Calculated properties

Task: estimate the PBE+D3(BJ) result for WMoS2Te2 (Cm).
Answer: cell volume per atom 20.3 Å3/atom

Task: estimate the PET-OMat-S (machine-learned potential) result for YInN2 (P4/mmm, no. 123).
Answer: cell volume per atom 14.0 Å3/atom

Q: What does Stillinger-Weber (force field) give for ordered CdSe0.5S0.5 (Cm, no. 8)?
A: The cell volume per atom is 26.2 Å3/atom.

Q: What does GGA-PBEsol give for Ti3GeO8 (P2)?
A: The cell volume per atom is 9.9 Å3/atom.

Task: estimate the LDA result for PbCdS2 (P4/mmm, no. 123).
Answer: cell volume per atom 22.0 Å3/atom

Q: What does MACE-MPA-0 (machine-learned potential) give for ordered Ba2AlTa0.5Nb0.5O6 (I4/mmm, no. 139)?
A: The cell volume per atom is 13.4 Å3/atom.

Task: estimate the LDA result for ordered Sc0.5Al0.5N (R-3m, no. 166).
Answer: cell volume per atom 9.5 Å3/atom

Q: What does GGA-PBEsol give for SrCaF4 (R-3m)?
A: The cell volume per atom is 14.6 Å3/atom.

Q: What does r²SCAN give for KNaH2SeS (Pm, no. 6)?
A: The cell volume per atom is 22.5 Å3/atom.

Task: estimate the MACE-MPA-0 (machine-learned potential) result for Na12Au2CuAgO8 (Amm2, no. 38).
Answer: cell volume per atom 18.3 Å3/atom

Task: estimate the PET-OMat-S (machine-learned potential) result for Sc3GaAl4N8 (R-3m).
Answer: cell volume per atom 9.8 Å3/atom

Q: What does LDA give for ordered Bi2S1.5Te1.5 (C2/m, no. 12)?
A: The cell volume per atom is 29.7 Å3/atom.

Q: What does SevenNet-l3i5 (machine-learned potential) give for LaYNb2O8 (P2, no. 3)?
A: The cell volume per atom is 13.4 Å3/atom.

Task: estimate the GGA-PBEsol result for MgNiTe4 (P2_1/c, no. 14).
Answer: cell volume per atom 24.7 Å3/atom

Task: estimate the EAM (force field) result for Fe3Cu (Pm-3m, no. 221).
Answer: cell volume per atom 12.0 Å3/atom

Q: What does GGA-PBEsol give for In8Al3GaP12 (P1)?
A: The cell volume per atom is 23.6 Å3/atom.

Q: What does r²SCAN give for LuPtIn (P-62m, no. 189)?
A: The cell volume per atom is 20.8 Å3/atom.

Task: estimate the GGA-PBEsol result for LaY2LuO6 (P3m1).
Answer: cell volume per atom 13.7 Å3/atom

Q: What does SevenNet-l3i5+D3(BJ) (machine-learned potential) give for Ba3Ta2O8 (R-3m)?
A: The cell volume per atom is 17.8 Å3/atom.

Task: estimate the r²SCAN result for ordered Cd0.25Hg0.75Te (P-43m, no. 215).
Answer: cell volume per atom 35.5 Å3/atom

Task: estimate the PBEsol+D3 result for 3C-gallium phosphide.
Answer: cell volume per atom 20.3 Å3/atom
In the lab, it shows a volume of 20.24 Å³/atom (diffraction).

Task: estimate the Stillinger-Weber (force field) result for CdZn5S3Se3 (Cm, no. 8).
Answer: cell volume per atom 22.2 Å3/atom

Q: What does r2SCAN+rVV10 give for Pd (Fm-3m)?
A: The cell volume per atom is 14.7 Å3/atom.
Experimentally, it has a volume of 14.71 Å³/atom (diffraction).

Q: What does MACE-MPA-0 (machine-learned potential) give for WMoSi4 (Cmmm)?
A: The cell volume per atom is 13.5 Å3/atom.

Q: What does PET-OMat-S (machine-learned potential) give for CaAg (R-3m)?
A: The cell volume per atom is 25.8 Å3/atom.
As measured, CaAg (Cmcm) has a volume of 27.22 Å³/atom (diffraction).

Q: What does SevenNet-l3i5 (machine-learned potential) give for LuOCl (P4/nmm)?
A: The cell volume per atom is 19.1 Å3/atom.

Task: estimate the GGA-PBEsol result for Au (Fm-3m).
Answer: cell volume per atom 17.3 Å3/atom
As measured, Au (Fm-3m) has a volume of 16.88 Å³/atom (293 K, diffraction).

Q: What does GFN1-xTB (tight binding) give for wurtzite GaAs (P63mc)?
A: The cell volume per atom is 24.1 Å3/atom.
In the lab, GaAs (F-43m) shows a volume of 22.59 Å³/atom (diffraction).

Q: What does SevenNet-0 (machine-learned potential) give for Al3In (Pm-3m)?
A: The cell volume per atom is 19.4 Å3/atom.

Q: What does PET-OMat-S (machine-learned potential) give for ordered InSb0.5As0.25P0.25 (P-42m, no. 111)?
A: The cell volume per atom is 32.1 Å3/atom.

Task: estimate the GGA-PBEsol result for N-phase sodium niobate.
Answer: cell volume per atom 11.9 Å3/atom
Measurements on NaNbO3 (R3c) find a volume of 11.93 Å³/atom (84 K, diffraction).

Task: estimate the PBE+D3(BJ) result for bismuth tellurochloride (P6_3mc, no. 186).
Answer: cell volume per atom 32.2 Å3/atom